cubic CaBi [Fm-3m, cubic] was studied in rev-vdW-DF2, where its density equals 6.11 g/cm³ and its states at Fermi level equals 1.428 per eV per atom. rhombohedral ordered GeTe$_{0.5}$Se$_{0.5}$ [R-3m, rhombohedral] was studied in r²SCAN, where its bulk modulus equals 57 GPa. In experiments on GeTe0.5Se0.5 (alloy, R3m), the bulk modulus is 43 GPa (synchrotron powder XRD in a diamond anvil cell). Within r²SCAN+rVV10, orthorhombic HgSn$_8$ [Pmm2, orthorhombic] is found to have a bulk modulus of 42 GPa. hexagonal MoTe$_2$ was studied in r²SCAN+D4, where its volume equals 25.9 Å³/atom. As measured, it has a volume of 24.96 Å³/atom (diffraction). monoclinic TiNi$_8$Ga$_3$ [Pm, monoclinic] was studied in r²SCAN, where its bulk modulus equals 194 GPa. Within r²SCAN, tetragonal SrCuPF [P4/nmm, tetragonal] is found to have a bulk modulus of 74 GPa. trigonal Cs$_2$S [P-3m1, trigonal] was studied in HSE06+D3, where its net moment equals 0.00 μB/atom. orthorhombic AgNiCoO$_4$ [Pbcm, orthorhombic] was studied in r²SCAN, where its calculated band gap equals 0.60 eV. tetragonal Ag$_2$CdO$_4$ [I4$_1$/amd, tetragonal] was studied in HSE, where its lattice thermal conductivity along a at 300 K by the Boltzmann equation in HSE06 equals 22.63 W/(m K), its lattice thermal conductivity along b at 300 K by the Boltzmann equation in HSE06 equals 22.63 W/(m K), its lattice thermal conductivity along c at 300 K by the Boltzmann equation in HSE06 equals 2.52 W/(m K), its free path beyond which half of the heat is carried at 300 K by the Boltzmann equation in HSE06 equals 41.2 nm, its mean lattice thermal conductivity with one isotope of each element at 300 K by the Boltzmann equation in HSE06 equals 16.19 W/(m K) and its share of the heat-carrying phonons' scattering that is by four-phonon collisions at 300 K by the Boltzmann equation in HSE06 equals 9.5 %. The (1-12) surface plane of triclinic Tb$_4$FeCr$_3$O$_{12}$ [P-1, triclinic] was studied in r²SCAN+rVV10, where its surface energy equals 1.85 J/m2. Within Boltzmann equation in PET-MAD, on a structure that the potential relaxed and DFT didn't, cubic CuBe$_{30}$AlTe$_{32}$ [P-43m, cubic] (temperature: 300) is found to have a mean lattice thermal conductivity at 300 K by the Boltzmann equation in a learned potential of 26.34 W/(m K), a lattice thermal conductivity in its best direction at 300 K by the Boltzmann equation in a learned potential of 26.34 W/(m K), a lattice thermal conductivity in its worst direction at 300 K by the Boltzmann equation in a learned potential of 26.34 W/(m K), a ratio of the best direction's lattice thermal conductivity to the worst's at 300 K by the Boltzmann equation in a learned potential of 1.00, a mean lattice thermal conductivity with one isotope of each element at 300 K by the Boltzmann equation in a learned potential of 31.16 W/(m K) and a mean width of the phonons, as a share of their frequency, at 300 K by the Boltzmann equation in a learned potential of 0.34 %. Within r²SCAN, hexagonal Ti$_2$TaVC$_4$ [P6$_3$/mmc, hexagonal] is found to have an energy of formation of -0.82 eV/atom. Within r²SCAN, KBiF4 [Pnma] is found to have a net moment of 0.00 μB/atom. Within r²SCAN+rVV10, the (001) surface plane of tetragonal ordered Hg$_{0.5}$Zn$_{0.5}$BeTe$_2$ [I-4, tetragonal] is found to have a surface energy of 0.57 J/m2. tetragonal ordered ZnGa$_{0.5}$Al$_{0.5}$ [P4/mmm, tetragonal] was studied in r²SCAN, where its bulk modulus equals 83 GPa. Within HSE, orthorhombic MgGaSbSe [Pmm2, orthorhombic] is found to have a calculated band gap of 1.13 eV.